Calculated properties

CsAuF2 (space group R-3m)
functional: PBEsol+U
remark: doubtful: the gap is so narrow that the bands may be inverted
electron effective mass m*: 0.50 m_0

Fe (space group I4/mmm, no. 139), +2.25% shear strain between [100] and [001]
functional: SCAN
DOS near EF (about ±0.4 eV): 1.060 states/eV per atom
largest atomic spin magnetic moment: 2.182 μ_B
measured: unstrained Fe (γ (fcc)): ordered moment 0.7 μB (for Fe, precipitates in fcc copper, 1.5-4.6 K, neutron diffraction)

anatase TiO2 (space group I41/amd), +2.4% biaxial strain in the (001) plane
functional: GFN1-xTB (tight binding)
cell volume per atom: 10.3 Å^3/atom
measured: unstrained TiO2 (I41/amd): volume 11.17 Å³/atom (diffraction)

MnHfSr2O6 (space group I4/m, no. 87)
functional: PET-OMat-S (machine-learned potential)
GH: 77.87 GPa
VRH-averaged elastic modulus E: 201.2 GPa
relative energy E_rel (reference: P4/mmm structure): -42.69 meV/atom

Al3AsSb2 (space group P3m1, no. 156)
functional: PBEsol
ΘD (elastic): 301.8 K

Ba2FeNbO6 (space group P4/mmm)
functional: AM05+U
remark: not the ground state
total magnetic moment per atom: 0.50 μ_B/atom

Al3Cu2Pt (space group Fmm2, no. 42), at 3 GPa
functional: r2SCAN
cell volume per atom: 13.8 Å^3/atom

rutile GeO2
functional: SCAN
calculated min. direct gap: 2.191 eV
measured: band gap 4.68 eV (rutile)